Within G0W0@PBE, strontium magnesium fluoride (P2_1) (at the r²SCAN equilibrium geometry) is found to have a theoretical Eg (direct) of 11.23 eV.
Within r²SCAN0, chromium (Im-3m) is found to have a theoretical Eg (direct) of 0.48 eV.
Experiment gives Nd2Te3 (Th3P4 type, I-43d) a band gap of 0.6 eV. Within G0W0@HSE06, neodymium(III) telluride (Pnma) (r2SCAN+rVV10 optimized structure) (remark: 4f levels left out) is found to have a theoretical Eg (direct) of 0.77 eV.
Within vdW-DF3-opt2, Ir2S3 (Pbcn) is found to have a theoretical Eg (direct) of 0.82 eV.
Experimentally, AgSbO3 (Fd-3m) has an optical gap of 2.3 eV (at room temperature, by spectroscopic ellipsometry, on a polished pressed pellet). defect pyrochlore silver antimonate was studied in PBE, where its theoretical Eg (direct) equals 0.10 eV.
When AgCd2GaS4 (Pmn21) is measured, the band gap is 2.28 eV (single crystal, 297 K, optical absorption edge). Within DD-r²SCANH with spin-orbit coupling, AgCd2GaS4 (Pmn21) (on the r2SCAN structure) is found to have a theoretical Eg (direct) of 2.67 eV.
In experiments on Bi2Te3 (R-3m), the smallest direct gap is 0.18 eV. Within G0W0@r²SCAN, rhombohedral bismuth telluride (r2SCAN+rVV10 optimized structure) is found to have a theoretical Eg (direct) of 0.91 eV.
Measurements on BaCuSeF (P4/nmm) find a band gap of 3.0 eV (298 K, bulk sample, undoped). BaCuSeF (P4/nmm) (at the r²SCAN equilibrium geometry) was studied in B3LYP, where its theoretical Eg (direct) equals 2.96 eV.
Within B3LYP, monoclinic sodium hexafluoroaluminate is found to have a theoretical Eg (direct) of 9.35 eV.
FeV2O4 (Fd-3m) was studied in r²SCAN+D3 (remark: D3 may have made this false), where its theoretical Eg (direct) equals 0.46 eV.
Within r²SCANh, antifluorite lithium sulfide (Fm-3m) is found to have a theoretical Eg (direct) of 5.56 eV.
Pb7O4(BO3)Br3 (C2/c) (at the r²SCAN equilibrium geometry) was studied in B3LYP (remark: it relaxed far from the starting structure), where its theoretical Eg (direct) equals 3.32 eV.